Computed values

Calculations on SnSi₃CGe₃ (space group No. 8) with PET-OMat-S (machine-learned potential) yield a V/N of 20.2 Å3/atom. Calculations on Sr2ZrGeO6 (space group Fm-3m) with r2SCAN yield a V/N of 12.4 Å3/atom. With PBE, we obtain for Cs2TlVF6 (space group Fm-3m) a V/N of 20.6 Å3/atom. Experiment gives it a volume of 19.68 Å³/atom (diffraction). With PBE, we obtain for RuRhAl₂ (space group No. 10) a V/N of 13.5 Å3/atom.